DFT results

| Crystal | Space group | Case | Functional | Remark | Result | experiment |
|---|---|---|---|---|---|---|
| FrCsAgInCl6 | F-43m | - | r2SCAN | - | ε(0) 8.4 | - |
| A15 Mo3Sn | No. 223 | - | HSE06 | - | density of electronic states g(E) within roughly 0.2 eV on either side of the Fermi level 0.488 states/eV per atom | - |
| Cs2Sn2Cl5I | No. 38 | +2% equibiaxial strain in (001), other strain components zero | mBEEF | - | calculated minimum vertical band gap 1.695 eV | - |
| Ta2CuPdAl2 | No. 12 | - | AM05 | - | formation enthalpy -0.38 eV per atom | - |
| Sr2As2O2Se3 | C2/m | - | r2SCAN | - | cell volume per atom 22.3 Å³ per atom | - |
| Li2PtGa | F-43m | - | PBEsol | - | density of electronic states g(E) within roughly 0.2 eV on either side of the Fermi level 0.335 states/eV per atom; mean magnitude of the group velocity on the Fermi surface 8.760 10⁵ m/s; polarization-averaged intraband plasma energy 7.425 eV; orientationally averaged ρλ figure of merit 8.540 10⁻¹⁶ Ω m² | - |
| CaZrPd2 | P4/mmm | - | HSE06 | - | formation enthalpy -0.79 eV per atom | - |
| La2Ba2S3OCl2 | No. 6 | - | HSE06 | - | calculated minimum vertical band gap 3.369 eV | - |
| Hf3MoSe5Te3 | No. 156 | - | r2SCAN+rVV10 | without LO-TO splitting | maximum zone-center phonon frequency (no LO-TO splitting) 243 cm^-1 | - |
| Mo3Co | No. 65 | - | MACE-MPA-0 (machine-learned potential) | - | cell volume per atom 14.4 Å³ per atom | - |
| EuAgSF | P4/nmm | - | HSE12s | - | softest optical mode frequency at q = 0 (negative if unstable) 41.12 cm^-1 | - |
| Zr3TiIn2C2 | No. 156 | - | HSE06 | - | cell volume per atom 17.4 Å³ per atom | - |
| L21 MnCo2Al | - | - | r2SCAN | - | crystallographic density Dx 7.314 g/cm³; average nearest-neighbor distance 2.451 Å; a 5.661 Å; average of the 8 shortest interatomic distances from the Co site 2.451 Å | a = 5.755 Å |
| zinc-blende BeS | F-43m | at 4.5 GPa | LDA | - | cell volume per atom 13.3 Å³ per atom | - |
| Cd5S4Se | Imm2 | - | HSE06 | - | calculated minimum vertical band gap 1.861 eV | - |
| L12 Ni3In | - | ε_[110] = -1%, uniaxial | LDA | - | total magnetic moment per atom 0.15 Bohr magnetons per atom | - |
| MgSnO3 | Imma | - | r2SCAN | - | ε(0) 17.5 | MgSnO3 (phase not stated): static permittivity 33 (ceramic, 293 K, at 1 MHz) |
| RhPd2In3 | No. 123 | - | HSE06 | - | calculated energy band gap 0.00 eV | - |
| CuAgMnSbS4 | I-4 | - | r2SCAN | - | cell volume per atom 22.3 Å³ per atom | - |
| CaBrF | F-43m | - | TM | - | cell volume per atom 22.1 Å³ per atom | - |
| Al4AsSbBi2 | No. 10 | P = 1.5 GPa | HSE06 | - | density of electronic states g(E) within roughly 0.2 eV on either side of the Fermi level 0.367 states/eV per atom | - |
| Cu2GaAlTe4 | No. 121 | - | r2SCAN | without LO-TO splitting | maximum zone-center phonon frequency (no LO-TO splitting) 321 cm^-1 | - |
| Ti6InPb | No. 200 | - | PBEsol | without LO-TO splitting | maximum zone-center phonon frequency (no LO-TO splitting) 313 cm^-1 | - |
| Ti3Rh2Ag | No. 123 | - | vdW-DF2 | doubtful | density of electronic states g(E) within roughly 0.2 eV on either side of the Fermi level 1.217 states/eV per atom | - |
| ZnTiTeO6 | P312 | - | SevenNet-0 (machine-learned potential) | - | softest optical mode frequency at q = 0 (negative if unstable) 63.37 cm^-1 | - |
| InGaTe2 | P4/mmm | at 3 GPa | HSEsol | doubtful | mean magnitude of the group velocity on the Fermi surface 8.316 10⁵ m/s | - |
| HfTiIr2Zn2Ga2 | No. 115 | - | SG4 | - | cell volume per atom 14.8 Å³ per atom | - |
| CdSb2 | Pna21 | - | PBEsol | without LO-TO splitting | maximum zone-center phonon frequency (no LO-TO splitting) 182 cm^-1 | - |
| Ga3AlN2P2 | No. 8 | ε_[010] = +1.5%, uniaxial | AM05 | - | cell volume per atom 15.5 Å³ per atom | - |
| Mg3N2 | R-3c | - | r2SCAN | - | calculated energy band gap 1.85 eV | Mg3N2 (anti-bixbyite, Ia-3): band gap 2.8 eV |
| TaSi2C3 | No. 44 | - | PBEsol | without LO-TO splitting | maximum zone-center phonon frequency (no LO-TO splitting) 766 cm^-1 | - |
| AgCdIrH6 | F-43m | - | r2SCAN | - | directional harmonic mean hole mass ⟨1/mh*⟩⁻¹ 0.987 m_0 | - |